Simulation summary

Zr2CoAl3 [R-3m] | r2SCAN meta-GGA | net spin moment 0.00 μ_B/atom
double perovskite Ca2MnReO6 [P21/c] | r2SCAN meta-GGA | shear modulus of elasticity 64 GPa | Young modulus 164 GPa
pyrochlore Cd2Sb2O7 | HSE06 hybrid DFT | computed minimum vertical gap between the valence and conduction bands 2.38 eV | computed band gap with SOC 2.24 eV
Mn2HfSe6 [P-3m1] | r2SCAN+U | shear modulus of elasticity 15 GPa | Young modulus 37 GPa
ordered Sr0.5Ca0.5P [P-62m] | r2SCAN meta-GGA | crystallographic density Dx 3.00 g/cm^3 | E_compound − E_competing phases -4 meV per atom | cohesive energy (E_coh) 3.94 eV atom⁻¹
BiInS2 [P2_1/m], (100)-oriented surface | the study of adsorption in HSE06+D4 (starting from r2SCAN+rVV10's structures) (remark: at this coverage) | adsorption energy ΔE_H calculated with HSE06+D4 0.81 eV
GaAs, point defect V(Ga)[0] | r2SCAN+rVV10 with the RPA's correction | RPA-corrected E_f(V_Ga) 3.71 eV
Ba7Zn8W(CO3)8F16 [P1] | r2SCAN meta-GGA (remark: the magnetic order is undecided) | net spin moment 0.06 μ_B/atom
Th2Hg [I4/mcm], (001)-oriented surface | r2SCAN meta-GGA | surface energy γ 1.06 J m-2
ordered In0.75Ga0.25N [P6_3mc] | HSE06 hybrid DFT | computed minimum vertical gap between the valence and conduction bands 1.10 eV | computed band gap with SOC 1.10 eV
Rb2Ga2B2P4O16(OH)2 [P1] | r2SCAN meta-GGA | E_form -2.31 eV atom⁻¹
InSn2Te3 [P-3m1] | r2SCAN+rVV10 | K0 47 GPa
CdV2O6 [Pbcn] | r2SCAN+rVV10 | mean atomic volume 10.9 Å3/atom [expt.: CdV2O6 (C2/m): volume 12.01 Å³/atom (diffraction)]
CdInAsS [R3m], neutral Cd vacancy, Cd-rich | r2SCAN+rVV10 | formation energy 2.93 eV
Ti2Nb2C3 [R-3m] | r2SCAN meta-GGA | mean atomic volume 11.9 Å3/atom
Mn2Ga2Si [P-3m1], (10-10)-oriented surface | r2SCAN meta-GGA | WF 4.43 eV
Lu3Ga5O12 [Ia-3d] | r2SCAN meta-GGA | net spin moment 0.00 μ_B/atom
Os3PtAl4 [Pmmm] | r2SCAN meta-GGA | net spin moment 0.00 μ_B/atom
BiMg2O2(PO4) [Cmcm] | r2SCAN meta-GGA | mean atomic volume 12.3 Å3/atom [expt.: BiMg2O2(PO4) (Pnma): volume 12.25 Å³/atom (diffraction)]
Cu3Mn3O8 [C2/m] | r2SCAN meta-GGA | mean atomic volume 10.1 Å3/atom
NbTeSe [R3m] | optB86b-vdW | net spin moment 0.00 μ_B/atom
YPtCu [Cmcm], (130)-oriented surface | RPA, on RPBE's structures | OH adsorption energy (RPA) -1.19 eV | O adsorption energy (RPA) -1.42 eV | ΔE_O* − ΔE_OH* at the RPA level -0.24 eV
ScCu4Ag [F-43m], point defect V(Cu)[0], Cu-rich regime | r2SCAN meta-GGA | formation energy 1.12 eV
CoNiSi [Pnma] | r2SCAN meta-GGA | mean atomic volume 10.6 Å3/atom
SrCaSmBiO6 [P-1] | r2SCAN+rVV10 | mean atomic volume 14.7 Å3/atom
InSiSe3 [P-31m] | r2SCAN meta-GGA | lowest antisite pair formation energy 2.52 eV
Pd5Si [C2/m], point defect O(i) | r2SCAN meta-GGA | relaxation volume of one O interstitial 11.3 Å^3 | change in total magnetic moment of the cell on adding one O atom 0.00 μ_B
ZrInSn [Cmcm], (151)-oriented surface | r2SCAN meta-GGA | WF 4.08 eV
BiTa7O19 [P-6c2], point defect B(i) | the study of a defect (r2SCAN, against HSE06's band edges, with one trapped carrier's self-interaction removed) | ΔHf of the defect at EF = E_VBM + Eg/2 in its most favorable growth limit -0.03 eV | interstitial formation energy at mid-gap (elemental reference) -2.79 eV
Mn2SbTe [P-6m2] | r2SCAN meta-GGA | shear modulus of elasticity 21 GPa | Young modulus 55 GPa
PbBi2Se4 [R-3m] | G0W0 from r2SCAN (with r2SCAN's spin-orbit coupling added) | computed spin-orbit-corrected G0W0 minimum direct gap 0.31 eV | computed minimum direct gap minus fundamental gap from G0W0 with spin-orbit coupling 0.00 eV
Sr3Fe2O5 [Immm], (001)-oriented surface | r2SCAN+U | surface energy γ 0.74 J m-2